Calculated properties

1. ZrSb (space group #63): r2SCAN+D3(BJ)-ATM D(E) averaged from about 0.4 eV below to about 0.4 eV above E_F 0.571 states/eV per atom
2. VW2GeSi5 (space group #107), Ta dopant on a vanadium site, 1 out of 4: optB88-vdW D(E) averaged from about 0.4 eV below to about 0.4 eV above E_F 0.246 states/eV per atom
3. BaIrPtGa2 (space group #129), neutral Ga monovacancy (5-fold site), 30-atom supercell: r2SCAN D(E) averaged from about 0.4 eV below to about 0.4 eV above E_F 0.496 states/eV per atom
4. MnCoGe (space group P31m): LDA D(E) averaged from about 0.4 eV below to about 0.4 eV above E_F 0.620 states/eV per atom, spin polarization around the Fermi energy -37.56 %, maximum site-projected spin moment 3.415 Bohr magnetons [experiment: MnCoGe (hexagonal Ni2In-type, P63/mmc): ordered moment 2.4 μB (for Mn, NMR)]